Compound & Symmetry & Case & Theory & Remark & Result & measured \\
\hline
Sn$_2$Te$_3$ & R-3m & +3.6% (0001) biaxial strain, out-of-plane dimension fixed & r²SCAN+rVV10 & - & density of states within about 0.2 eV of the Fermi level 0.546 states/eV per atom; mean in-plane stress, positive in tension 2.595 GPa & - \\
TiV$_3$C$_3$ & R3m & - & GAM & - & density of states within about 0.2 eV of the Fermi level 0.708 states/eV per atom & - \\
Ta$_4$Re & I4/m & - & DFT-PBEsol & - & density of states within about 0.2 eV of the Fermi level 0.793 states/eV per atom & - \\
WRu$_3$NiSi$_5$ & P4mm & - & OFR2 & - & density of states within about 0.2 eV of the Fermi level 0.451 states/eV per atom & - \\
Fe7InN2 & P4/mmm & - & SCAN & - & density of states within about 0.2 eV of the Fermi level 0.622 states/eV per atom; spin polarisation near the Fermi level -70.01 %; largest spin moment on one atom 2.969 μB & - \\
PtZn$_7$ & Fm-3m & +0.5% (110) biaxial strain & DFT-r2SCAN & - & density of states within about 0.2 eV of the Fermi level 0.218 states/eV per atom & - \\
CGe$_2$Si$_5$ & Pmm2 & - & DFT-r2SCAN & - & density of states within about 0.2 eV of the Fermi level 0.031 states/eV per atom & - \\
Ni$_2$Ge & P6$_3$/mmc & - & rMS-RPBEl & - & density of states within about 0.2 eV of the Fermi level 0.607 states/eV per atom & - \\
MnCo$_3$ & P6$_3$/mmc & - & BLYP+SOC & doubtful & density of states within about 0.2 eV of the Fermi level 1.369 states/eV per atom; largest spin moment on one atom 1.761 μB; largest orbital moment on one atom, in size 0.025 μB & Co0.75Mn0.25 (alloy, Fm-3m): ordered moment 0.6 μB (for Co, average moment) \\
Mo$_4$IrPt$_2$Ni & Amm2 & - & TPSS & - & density of states within about 0.2 eV of the Fermi level 0.968 states/eV per atom & - \\
GdZn2Ge2 & I4/mmm & on the lattice of GdCu2Ge2 & DFT-r2SCAN & - & density of states within about 0.2 eV of the Fermi level 0.322 states/eV per atom; spin polarisation near the Fermi level -17.40 %; largest spin moment on one atom 6.806 μB & - \\
VPd$_7$ & I4/mmm & +3% (110) biaxial strain & WC & doubtful: the average over energy may be far from the value at the Fermi level itself, and can even change the other way & density of states within about 0.2 eV of the Fermi level 1.081 states/eV per atom & - \\
Nb$_5$CoSi$_2$ & P-4m2 & - & DFT-r2SCAN & - & density of states within about 0.2 eV of the Fermi level 0.665 states/eV per atom; shear modulus (Hill average) 81.12 GPa; Young's modulus (Hill average) 213.7 GPa; elastic constant C11 329.6 GPa; elastic constant C12 128.2 GPa; elastic constant C13 111.4 GPa & - \\
Sc$_4$Ru & R-3m & - & DFT (LDA) & - & density of states within about 0.2 eV of the Fermi level 1.171 states/eV per atom & - \\
Ca$_5$In & C2/m & - & DFT-HSE06 & doubtful & density of states within about 0.2 eV of the Fermi level 0.617 states/eV per atom & - \\
CeZnIn & P6$_3$/mmc & +2.25% (11-20) biaxial strain & DFT-PBEsol & doubtful & density of states within about 0.2 eV of the Fermi level 2.415 states/eV per atom & - \\